First-principles data

vdW-DF3-opt2 gives ordered Sr₀.₅Ca₀.₅Br₂ in #166 an average volume per atom of 33.9 Å³ per atom.
r2SCAN+U predicts that Al₃VO₆ in #2 has a formation energy from the elements of -3.15 eV atom⁻¹.
DD-r2SCANH with spin-orbit coupling gives LuY₂O₄I in #63 a DD-r2SCANH minimum direct gap minus fundamental gap of 0.16 eV.
r²SCAN predicts that Li2MgPb in Fm-3m has an average volume per atom of 19.4 Å³ per atom. As measured, Li2MgPb (Fm-3m) has a volume of 19.49 Å³/atom (diffraction).